Computed values

Calculations on RbAuF6 [R-3] with HSE06 yield a mean atomic volume of 17 Å^3/atom.
Calculations on B10N8AsP [C222] with GFN1-xTB (tight binding) yield a mean atomic volume of 7 Å^3/atom.
Calculations on VPd4Au3 [Fmmm] (biaxially strained by -2% in the (001) plane) with PBEsol yield a mean atomic volume of 15 Å^3/atom.
Calculations on Fe3CoMnNi [P4mm] (biaxially strained by +0.8% in the (001) plane) with MEAM (force field) yield a mean atomic volume of 12 Å^3/atom.
Calculations on Ag3Cu5 [P2/m] (biaxially strained by +3% in the (001) plane) with EAM (force field) yield a mean atomic volume of 14 Å^3/atom.
With r2SCAN+D3(BJ), we obtain for HfTaSnTe6 [P3m1] (+2% uniaxial strain parallel to [11-20]) a mean atomic volume of 30 Å^3/atom.
Calculations on SrCa2Te3 [C2/m] (ordered, space group C2/m) with HSE06 yield a mean atomic volume of 34 Å^3/atom.
Calculations on C8H7SbTe2 [P21] with rVV10 yield a mean atomic volume of 14 Å^3/atom.
Calculations on TiVGe2 [Pmm2] (+3% biaxial strain in the (100) plane) with PBEsol yield a mean atomic volume of 15 Å^3/atom.
Calculations on ZrNi2Ge3 [I4/mmm] with PBEsol yield a mean atomic volume of 15 Å^3/atom.
When unstrained Ge (Fd-3m) is measured, the volume is 22.63 Å³/atom (298 K, diffraction). With Tersoff (force field), we obtain for 4H-Ge (+1% uniaxial strain parallel to [0001]) a mean atomic volume of 23 Å^3/atom.
Calculations on FeCoAl2 [P4/mmm] (P4/mmm order with 67% unlike pairs) with r2SCAN+rVV10 (remark: doubtful) yield a mean atomic volume of 12 Å^3/atom.
With HSE06, we obtain for ScPt6Zn [P4/mmm] a mean atomic volume of 15 Å^3/atom.
With PBEsol, we obtain for KTlInTiCl6 [R3] (biaxially strained by +2% in the (11-20) plane) a mean atomic volume of 29 Å^3/atom.
With HSE06, we obtain for Nb4Pt3Rh [Pmmm] a mean atomic volume of 16 Å^3/atom.
With PBEsol, we obtain for MgPdAu6 [I4/mmm] a mean atomic volume of 17 Å^3/atom.